DFT results

Compound	Space group	System	Theory	Remark	Result	experiment
LiNbRhTl	F-43m	-	DFT-HSE06	-	calculated bandgap energy 1.33 eV	-
ordered Ga0.75Al0.25As	P3m1	-	GFN1-xTB (tight binding)	without LO-TO splitting	highest phonon wavenumber at q = 0 (without LO–TO splitting) 328 cm⁻¹	-
anticotunnite Li2O	-	biaxially strained by +1.2% in the (001) plane	DFT-PBEsol	without LO-TO splitting	highest phonon wavenumber at q = 0 (without LO–TO splitting) 660 cm⁻¹	unstrained Li2O (antifluorite, Fm-3m): highest zone-centre phonon 520 cm⁻¹ (powder, Raman spectroscopy)
Mg2GeS4	I-42m	-	DFT-r2SCAN	-	mean atomic volume 24.1 Å3/atom	-
rock-salt CsBr	Fm-3m	-	PET-OMAD-S (machine-learned potential)	-	mean atomic volume 46.4 Å3/atom	-
SnCaAg2Cl6	R3	-	MACE-MPA-0 (machine-learned potential)	without LO-TO splitting	highest phonon wavenumber at q = 0 (without LO–TO splitting) 222 cm⁻¹	-
ordered FeSn1.5Si0.5	I4mm	-	DFT-r2SCAN	-	magnetic moment per atom 0.68 μB per atom	-
Hf4C	Pm-3m	-	DFT (LDA)	doubtful	density of states N(E) averaged over approximately EF ± 0.2 eV 1.105 states/eV per atom	-
Hf4PbSiAs6	I-42m	-	DFT-r2SCAN	-	formation energy from the elements -0.64 eV per atom	-
Cu2GaAlS4	I-4	-	DFT-r2SCAN	-	highest Gamma-point phonon wavenumber of the calculated cell 437.0 cm⁻¹	-
GeTe	R-3m	-	r2SCAN+rVV10	-	lowest optical phonon frequency at Γ (imaginary shown as negative) 52.26 cm⁻¹	-
Nb2SrO6	C2/m	-	DFT-r2SCAN	-	mean atomic volume 14.7 Å3/atom	Nb2SrO6 (P21/c): volume 13.18 Å³/atom (diffraction)
ZrGeO4	C2221	constrained to the TiGeO4 lattice	DFT-PBEsol	-	calculated Eg (direct) 4.710 eV	-
CdTi2	I4/mmm	-	HISS	-	density of states N(E) averaged over approximately EF ± 0.2 eV 0.284 states/eV per atom; average band velocity magnitude at EF 3.634 10⁵ m/s	-
Be3Mg2S4Se	Imm2	-	MS1	-	CBM effective mass 0.44 m₀	-
V2ScN3	Immm	constrained to the ScTi2N3 lattice	BEEF-vdW	-	density of states N(E) averaged over approximately EF ± 0.2 eV 0.728 states/eV per atom	-
MgHf2C	R3m	-	rSCAN	doubtful: it includes the strain energy of another functional's geometry	formation energy from the elements -0.58 eV per atom	-
ZrS2	R-3m	biaxially strained by +1.5% in the (0001) plane	r2SCAN+D3(BJ)	-	lattice parameter along the a axis 3.729 Å; lattice constant c 17.72 Å; calculated density 3.627 g cm⁻³; average nearest-neighbour interatomic distance 2.575 Å; shortest S nearest-neighbour distance 2.575 Å; maximum distance from S to its first-shell neighbors 2.575 Å	unstrained ZrS2 (phase not stated): density 3.87 g/cm³ (hexagonal)
AgCsTe	P63/mmc	-	DFT-PBEsol	-	incompressibility 27 GPa	-
ordered Mo0.5W0.5Si2	Cmmm	-	DFT-HSE06	-	incompressibility 235 GPa	-
Al9NbTaTi	Fmm2	-	DFT-HSE06	-	formation energy from the elements -0.45 eV per atom	-
ZnRu2V	P4/mmm	8 GPa	DFT-HSE06	-	lowest optical phonon frequency at Γ (imaginary shown as negative) 117.1 cm⁻¹	-
GaFe2C	C2/m	-	DFT-PBEsol	not the ground state; doubtful: it relaxed to a cell whose proportions differ from the given one's by over 8%	mean atomic volume 10.3 Å3/atom	-
In2AgLiSe3S	P1	-	LAK	doubtful: it includes the strain energy of another functional's geometry	formation energy from the elements -0.87 eV per atom	-
ZrO2	C2/m	-	DFT-HSE06	-	calculated bandgap energy 5.68 eV	ZrO2 (monoclinic, P21/c): band gap 5.83 eV (direct)
CdPb2Se3	P-3m1	-	DFT-PBEsol	-	hole effective mass (harmonic mean over directions) 0.313 m₀; isotropic shear modulus μ (Hill approximation) 23.86 GPa; Hill-averaged Young's modulus 63.14 GPa; elastic modulus C11 88.67 GPa; elastic modulus C12 43.70 GPa	-
AlSr2O3H	I4mm	(110) plane strained biaxially by +3%, remaining dimensions unchanged	DFT-r2SCAN	-	average in-plane stress (tensile positive) 6.380 GPa	-
LiTaTi2	P4/mmm	constrained to the Ti2TaZn lattice	DFT-HSE06	-	density of states N(E) averaged over approximately EF ± 0.2 eV 0.992 states/eV per atom; average band velocity magnitude at EF 3.220 10⁵ m/s	-
In2S3	Pbcn	-	DFT-HSE06	-	calculated bandgap energy 1.38 eV	In2S3 (I41/amd): band gap 2.1 eV
VGeO4	I-4	-1% uniaxial strain along [001]	DFT-PBEsol	-	lowest optical phonon frequency at Γ (imaginary shown as negative) 119.0 cm⁻¹	-
HgNi7	Fm-3m	-	PBEsol+SOC	-	magnetic moment per atom 0.40 μB per atom	-
ZnBe3SeTe3	R3m	-	GFN1-xTB (tight binding)	-	mean atomic volume 22.3 Å3/atom	-